| Compound | Space group | Method | Result | measured |
|---|---|---|---|---|
| LiBe2InTe4 | I-42m | hybrid DFT (HSE06) | calculated direct band gap 2.69 eV; calculated electronic band gap Eg with SOC included 1.77 eV | - |
| CaO | I4/m, tetragonal | hybrid DFT (HSE06) | calculated direct band gap 4.27 eV | CaO (Fm-3m): smallest direct gap 7.08 eV (assigned to Γ though others put the least direct gap at X, at an unstated temperature) |
| Ga2O3 | Pbcn | hybrid DFT (HSE06) | calculated direct band gap 4.46 eV; calculated electronic band gap Eg with SOC included 4.30 eV | Ga2O3 (monoclinic, C2/m): band gap 4.9 eV; Ga2O3 (β, C2/m): smallest direct gap 4.9 eV (ARPES) |
| YWO4 | Cmmm | hybrid DFT (HSE06) | calculated direct band gap 2.14 eV; ρ 7.20 g/cm^3; decomposition energy (negative if stable) 149 meV/atom | - |